First-principles data

orthorhombic Sr3In4Pb (Cmcm) / r2SCAN+SOC (remark: The undoped crystal's own electrons and holes change the coefficient by 10 μV/K or more up to 10²⁰ per cm³ at 300 K, up to 10²¹ at 600 K and up to 10²¹ at 900 K, and the second set's often at heavier doping and lower temperature too. Those values hang on the overlap, and on giving electrons and holes the same relaxation time. r2SCAN can close a real gap. HSE06 gives these bands no gap) / undoped Seebeck coefficient (c, 300 K) -24 μV/K / undoped Seebeck coefficient (c, 600 K) -27 μV/K / undoped Seebeck coefficient (c, 900 K) -14 μV/K
Sr2LaGaO5 (Fmmm) / r²SCAN / energy above hull 4 meV/atom / cohesive energy 5.71 eV/atom / density 5.84 g/cm³
orthorhombic Bi3InS6 (Cmc2_1), hole carriers / HSE06+SOC / Seebeck coefficient at 900 K (doping 1e+18 per cm³) 779 μV/K / Seebeck coefficient at 900 K (doping 1e+19 per cm³) 592 μV/K / Seebeck coefficient at 900 K (doping 1e+20 per cm³) 393 μV/K / Seebeck coefficient at 900 K (doping 1e+21 per cm³) 195 μV/K
orthorhombic Ba2ZnHfS5 (Cmc2_1) / r2SCAN+rVV10 and r2SCAN / mean longitudinal polar phonon 28 meV
monoclinic Al3AsTe3 (Cm), at a temperature of 600 K / r2SCAN+rVV10 / lattice thermal conductivity (a) 2.5 W/(m K) / lattice thermal conductivity (b) 5.4 W/(m K) / lattice thermal conductivity (c) 2.7 W/(m K)
DyMnO3 (Pnma) / r2SCAN+U / highest mode slope 4.3 cm-1/GPa / highest mode Gruneisen parameter 1.21 / least Gruneisen parameter of modes from 50 cm-1 0.45 / bulk modulus 175 GPa [lab value: bulk modulus = 170 GPa (orthorhombic perovskite, 300 K, synchrotron powder XRD in diamond anvil cell)]
orthorhombic Na2SrMgBi2 (Pmc2_1), at a temperature of 300 K / r2SCAN+rVV10 / frequency below which heat is carried in 100 nm grains (50%) 33 cm-1 / frequency below which heat is carried in 100 nm grains (90%) 102 cm-1
monoclinic Sr6Y2Al4O15 (C2) / r²SCAN / elastic constant (C11) 172 GPa / elastic constant (C12) 50.2 GPa / elastic constant (C13) 81.0 GPa / elastic constant (C22) 172 GPa / elastic constant (C23) 63.3 GPa / elastic constant (C33) 211 GPa